K₂Mn(SO₄)₂·2H₂O [P1̄] by HSE06 → Mn spin moment 4.30 μB
SiS2-type BeCl₂ by PBE+D3 → formation enthalpy -1.49 eV/atom; vs experiment: formation enthalpy = -494 kJ/mol (SiS2 type)
neodymium orthoferrite (NdFeO₃) by revPBE → volume per atom 12.4 A^3/atom; vs experiment: volume = 11.82 Å³/atom (293 K, diffraction)
beta-RuP₄ [P1̄] by r2SCAN+rVV10 → volume per atom 15.5 A^3/atom; vs experiment: volume = 15.44 Å³/atom (diffraction)
FePS₃ [C2/m] by r²SCAN → Fe spin moment 3.44 μB; vs experiment: ordered moment = 4.52 μB (monoclinic layered, single crystal, for Fe, 2 K, single-crystal neutron diffraction)
Nd₃Ni₁₃B₂ [P6/mmm] by BLYP → longitudinal sound velocity 5.00 km s⁻¹, shear wave velocity 2.60 km s⁻¹, Debye temperature (Θ_D) 359 K; vs experiment: Debye temperature = 285.9 K (calorimetric)
InSb by SCAN → volume per atom 34.8 A^3/atom; vs experiment: volume = 33.85 Å³/atom (diffraction)
HgF [I4/mmm] by HSE06+D3 → calculated smallest direct band-gap energy E_g,dir 3.78 eV
ZnB12O14(OH)10 [P21/c], on the r2SCAN+rVV10 structure by r2SCAN+rVV10 with independent particles and HSE06's gap, where absorption reaches 1 per μm → calculated optical band gap energy 8.80 eV
CrAs [Pnma] by r2SCAN+D4 → effective isotropic shear modulus μ 69.6 GPa, E_iso 172 GPa, Poisson's ratio (polycrystalline average) 0.233, elastic modulus C11 188 GPa, elastic modulus C12 74.1 GPa, elastic modulus C13 73.4 GPa
fluorite-type PrH₂ by PBE → a-axis lattice constant 5.562 Å; vs experiment: a = 5.51 Å (fluorite, 298 K)
ScAlO3 perovskite [Pnma] by revPBE+D3 → effective isotropic shear modulus μ 125 GPa, E_iso 314 GPa, Poisson's ratio (polycrystalline average) 0.255, elastic modulus C11 435 GPa, elastic modulus C12 146 GPa, elastic modulus C13 132 GPa; vs experiment: shear modulus = 140 GPa (perovskite, isotropic aggregate)
hexagonal HoMnO₃ [P6₃cm] by BLYP → a-axis lattice constant 6.193 Å, length of lattice vector c 11.576 Å; vs experiment: a = 6.136, c = 11.42 Å (hexagonal)
CdSc₂S₄ [Fd3̄m] by HSE06 → formation enthalpy -1.78 eV/atom
FeSi-type PdGa by revTPSS → volume per atom 14.5 A^3/atom; vs experiment: volume = 14.68 Å³/atom (295 K, diffraction)
AgAuTe4 [P2/c] by SCAN → bulk modulus B_0 30 GPa; vs experiment: bulk modulus = 41.1 GPa (low-pressure monoclinic P2/c, single crystal, 300 K, high-pressure XRD)
Bi-I by r2SCAN+rVV10 → longitudinal sound velocity 2.43 km s⁻¹, shear wave velocity 1.33 km s⁻¹, Debye temperature (Θ_D) 128 K; vs experiment: longitudinal speed of sound = 2.18 km/s (polycrystal, 293 K), transverse speed of sound = 1140 m/s, or 1.14 km/s (α-As type), Debye temperature = 119 K (0 K)
Ba₂ZrS₄ [I4/mmm], lattice parameters and atomic positions from r2SCAN+rVV10 by PBE0 → calculated E_gap 2.03 eV
brucite (Mg(OH)₂) by HSE06+D3 → calculated E_gap 6.56 eV
spinel CdCr2Se4 [Fd-3m], on the r2SCAN structure by r2SCAN with independent particles and HSE06's gap → high-frequency dielectric constant 8.84; vs experiment: electronic permittivity = 9 (spinel, 79 K)
CsB₃O₅ [P2₁2₁2₁] by PBEsol → formation enthalpy -2.48 eV/atom
rhombohedral Cs₄PbBr₆, lattice parameters and atomic positions from r2SCAN+rVV10 by r2SCAN0 → calculated smallest direct band-gap energy E_g,dir 5.68 eV; vs experiment: optical gap = 3.94 eV (single crystal, 295 K, optical absorption)
stannite-type Cu₂ZnSnSe₄ by r2SCANh → calculated smallest direct band-gap energy E_g,dir 0.56 eV; vs experiment: Cu2ZnSnSe4 (tetragonal, I-4): band gap = 1.0 eV
chalcopyrite CuGaSe2 [I-42d] by r2SCANh → bulk modulus B_0 71 GPa; vs experiment: bulk modulus = 71 GPa (chalcopyrite)